DFT results

At the GGA-PBE level, ordered In0.5Al0.5Sb (P-4m2, #115) (on the lattice of GaAlSb2) shows a polycrystalline shear modulus in the Voigt-Reuss-Hill approximation of 24.05 GPa, a VRH-averaged elastic modulus E of 64.29 GPa, a second-order elastic constant C11 of 104.0 GPa, a second-order elastic constant C12 of 38.87 GPa and a second-order elastic constant C13 of 54.93 GPa. According to PET-OMat-S (machine-learned potential), NbScSn2 (Pmn2_1, #31) has a polycrystalline shear modulus in the Voigt-Reuss-Hill approximation of 33.35 GPa and a VRH-averaged elastic modulus E of 89.19 GPa. At the PET-OMat-S (machine-learned potential) level, Co2CS (Pmn21) shows a polycrystalline shear modulus in the Voigt-Reuss-Hill approximation of 49.32 GPa and a VRH-averaged elastic modulus E of 134.4 GPa. According to SevenNet-0 (machine-learned potential), wurtzite zinc sulfide (P6_3mc, #186) has a polycrystalline shear modulus in the Voigt-Reuss-Hill approximation of 30.51 GPa, a VRH-averaged elastic modulus E of 79.89 GPa, a second-order elastic constant C11 of 114.7 GPa, a second-order elastic constant C12 of 53.77 GPa, a second-order elastic constant C13 of 42.85 GPa and a second-order elastic constant C33 of 120.0 GPa. Experiment gives ZnS (P63mc) a shear modulus of 33.3 GPa (single crystal), a Young's modulus of 87.3 GPa (single crystal), a C11 of 122 GPa (single crystal, ultrasonic), a C12 of 59 GPa (single crystal, ultrasonic), a C13 of 45 GPa (single crystal, ultrasonic) and a C33 of 140.8 GPa. At the MACE-MPA-0 (machine-learned potential) level, ordered ZnS0.625Se0.375 (P3m1, #156) shows a polycrystalline shear modulus in the Voigt-Reuss-Hill approximation of 29.12 GPa, a VRH-averaged elastic modulus E of 75.78 GPa, a second-order elastic constant C11 of 104.8 GPa, a second-order elastic constant C12 of 48.77 GPa, a second-order elastic constant C13 of 35.63 GPa and a second-order elastic constant C33 of 122.6 GPa. At the MACE-MPA-0 (machine-learned potential) level, FeNi2 (Cmcm, #63) shows a polycrystalline shear modulus in the Voigt-Reuss-Hill approximation of 88.94 GPa, a VRH-averaged elastic modulus E of 231.2 GPa, a maximum zone-centre phonon frequency ω_max of the modelled cell of 259.6 cm-1, an energy difference ΔE with respect to the I4/mmm ordered configuration of -10.68 meV atom⁻¹, a Poisson's ratio (Voigt–Reuss–Hill average) of 0.300 and a polycrystalline P-wave velocity of 6.056 km/s. At the EAM (force field) level, molybdenum shows a polycrystalline shear modulus in the Voigt-Reuss-Hill approximation of 123.7 GPa, a VRH-averaged elastic modulus E of 320.5 GPa, a second-order elastic constant C11 of 449.4 GPa, a second-order elastic constant C12 of 167.1 GPa, a second-order elastic constant C44 of 113.2 GPa and a Poisson's ratio (Voigt–Reuss–Hill average) of 0.295. When it is measured, the shear modulus is 125 GPa (polycrystal, 293 K), the Young's modulus is 329 GPa (bcc), the C11 is 460 GPa (single crystal, 293 K, ultrasonic), the C12 is 176 GPa (bcc, single crystal, 298 K), the C44 is 109 GPa (body-centered cubic, quoted earlier experiment) and the Poisson's ratio is 0.293 (bcc). At the MACE-MPA-0 (machine-learned potential) level, ordered AgTa0.5Nb0.5O3 (R-3, #148) shows a polycrystalline shear modulus in the Voigt-Reuss-Hill approximation of 69.81 GPa, a VRH-averaged elastic modulus E of 183.4 GPa, a second-order elastic constant C11 of 267.1 GPa, a second-order elastic constant C12 of 100.1 GPa, a second-order elastic constant C13 of 123.4 GPa and a second-order elastic constant C33 of 250.1 GPa. At the MACE-MPA-0 (machine-learned potential) level, ordered Sn0.5Si0.5O2 (C2, #5) shows a polycrystalline shear modulus in the Voigt-Reuss-Hill approximation of 19.37 GPa, a VRH-averaged elastic modulus E of 48.96 GPa, a Poisson's ratio (Voigt–Reuss–Hill average) of 0.264, a polycrystalline P-wave velocity of 4.383 km/s, a polycrystalline transverse sound velocity of 2.482 km/s and an elastic Debye temperature θD of 310.4 K. According to PET-OMat-S+D3(BJ) (machine-learned potential), ordered GaP0.5As0.5 (R3m, #160) (on the lattice of In2PAs) has a polycrystalline shear modulus in the Voigt-Reuss-Hill approximation of 32.57 GPa, a VRH-averaged elastic modulus E of 62.65 GPa, a second-order elastic constant C11 of 64.17 GPa, a second-order elastic constant C12 of -1.49 GPa, a second-order elastic constant C13 of -4.96 GPa and a second-order elastic constant C33 of 69.13 GPa. According to PET-OMat-S (machine-learned potential), CdCu2O3 (I-4m2) has a polycrystalline shear modulus in the Voigt-Reuss-Hill approximation of 27.70 GPa, a VRH-averaged elastic modulus E of 76.21 GPa, a second-order elastic constant C11 of 215.2 GPa, a second-order elastic constant C12 of 106.5 GPa, a second-order elastic constant C13 of 97.73 GPa and a second-order elastic constant C33 of 84.02 GPa. At the PET-OMat-S (machine-learned potential) level, ordered AlSb0.5As0.5 (R3m, #160) shows a polycrystalline shear modulus in the Voigt-Reuss-Hill approximation of 32.03 GPa, a VRH-averaged elastic modulus E of 80.85 GPa, a second-order elastic constant C11 of 103.7 GPa, a second-order elastic constant C12 of 34.56 GPa, a second-order elastic constant C13 of 29.88 GPa and a second-order elastic constant C33 of 114.4 GPa. At the rev-vdW-DF2 level, B2NP (P-6m2, #187) shows a polycrystalline shear modulus in the Voigt-Reuss-Hill approximation of 43.84 GPa, a VRH-averaged elastic modulus E of 113.3 GPa, a second-order elastic constant C11 of 438.5 GPa, a second-order elastic constant C12 of 228.8 GPa, a second-order elastic constant C13 of 0.19 GPa and a second-order elastic constant C33 of 33.09 GPa. At the PET-OMAD-S (machine-learned potential) level, AsSiW (P4/nmm, #129) shows a polycrystalline shear modulus in the Voigt-Reuss-Hill approximation of 75.25 GPa, a VRH-averaged elastic modulus E of 197.9 GPa, a second-order elastic constant C11 of 212.4 GPa, a second-order elastic constant C12 of 163.8 GPa, a second-order elastic constant C13 of 133.4 GPa and a second-order elastic constant C33 of 331.2 GPa. According to MACE-MPA-0 (machine-learned potential), Na2TaNbO6 (R-3) has a polycrystalline shear modulus in the Voigt-Reuss-Hill approximation of 52.53 GPa, a VRH-averaged elastic modulus E of 139.3 GPa, a second-order elastic constant C11 of 252.2 GPa, a second-order elastic constant C12 of 68.04 GPa, a second-order elastic constant C13 of 81.52 GPa and a second-order elastic constant C33 of 236.2 GPa. According to PET-MAD-S 1.6 (machine-learned potential), HgSTe2Zn2 (P3m1, #156) has a polycrystalline shear modulus in the Voigt-Reuss-Hill approximation of 20.44 GPa, a VRH-averaged elastic modulus E of 53.77 GPa, a second-order elastic constant C11 of 75.05 GPa, a second-order elastic constant C12 of 32.82 GPa, a second-order elastic constant C13 of 31.84 GPa and a second-order elastic constant C33 of 96.63 GPa. At the PET-OMAD-S+D3(BJ) (machine-learned potential) level, GaB2AsSb2 (Imm2) shows a polycrystalline shear modulus in the Voigt-Reuss-Hill approximation of 57.64 GPa, a VRH-averaged elastic modulus E of 143.4 GPa, a Poisson's ratio (Voigt–Reuss–Hill average) of 0.244, an empirically predicted hardness HV of 8.704 GPa, a polycrystalline P-wave velocity of 5.292 km/s and a polycrystalline transverse sound velocity of 3.080 km/s. At the PET-OMat-S (machine-learned potential) level, AgCuRu (P3m1, #156) shows a polycrystalline shear modulus in the Voigt-Reuss-Hill approximation of 59.97 GPa, a VRH-averaged elastic modulus E of 160.2 GPa, a second-order elastic constant C11 of 290.4 GPa, a second-order elastic constant C12 of 139.1 GPa, a second-order elastic constant C13 of 93.65 GPa and a second-order elastic constant C33 of 241.7 GPa. At the MACE-MPA-0 (machine-learned potential) level, C2TaV (P-6m2, #187) shows a polycrystalline shear modulus in the Voigt-Reuss-Hill approximation of 60.16 GPa, a VRH-averaged elastic modulus E of 164.6 GPa and a Poisson's ratio (Voigt–Reuss–Hill average) of 0.368. According to GGA-PBEsol, magnesium oxide has a polycrystalline shear modulus in the Voigt-Reuss-Hill approximation of 127.6 GPa, a VRH-averaged elastic modulus E of 302.8 GPa, a second-order elastic constant C11 of 300.1 GPa, a second-order elastic constant C12 of 91.66 GPa and a second-order elastic constant C44 of 146.0 GPa. When it is measured, the shear modulus is 130 GPa (periclase, 298 K), the Young's modulus is 310 GPa (ceramic, 298 K), the C11 is 297.8 GPa (293 K), the C12 is 93 GPa (periclase, single crystal, 298 K, adiabatic) and the C44 is 148 GPa (single crystal, 293 K, ultrasonic). According to MEAM (force field), MnFeCo2 (Cmm2) has a polycrystalline shear modulus in the Voigt-Reuss-Hill approximation of 55.70 GPa and a VRH-averaged elastic modulus E of 151.9 GPa. At the r²SCAN level, tellurium-I (remark: doubtful: it relaxed to a cell whose proportions differ from the given one's by over 8%) shows a polycrystalline shear modulus in the Voigt-Reuss-Hill approximation of 11.35 GPa, a VRH-averaged elastic modulus E of 27.66 GPa, a second-order elastic constant C11 of 20.70 GPa, a second-order elastic constant C12 of 5.38 GPa and a second-order elastic constant C13 of 16.99 GPa. As measured, it has a shear modulus of 15.7 GPa (A8), a Young's modulus of 41.3 GPa (298 K, crystallographic direction not reported), a C11 of 32.8 GPa (trigonal, adiabatic), a C12 of 8.6 GPa (trigonal, adiabatic) and a C13 of 24.5 GPa (single crystal). According to GGA-PBEsol, BiCaNa3Se4 (P-43m, #215) has a polycrystalline shear modulus in the Voigt-Reuss-Hill approximation of 6.23 GPa, a VRH-averaged elastic modulus E of 17.58 GPa, a second-order elastic constant C11 of 45.88 GPa, a second-order elastic constant C12 of 26.73 GPa and a second-order elastic constant C44 of 4.64 GPa. According to SevenNet-0 (machine-learned potential), ZrHf3O8 (P2/m) has a polycrystalline shear modulus in the Voigt-Reuss-Hill approximation of 89.92 GPa, a VRH-averaged elastic modulus E of 233.3 GPa, a Poisson's ratio (Voigt–Reuss–Hill average) of 0.297, a polycrystalline P-wave velocity of 6.198 km/s, a polycrystalline transverse sound velocity of 3.329 km/s and an elastic Debye temperature θD of 472.2 K.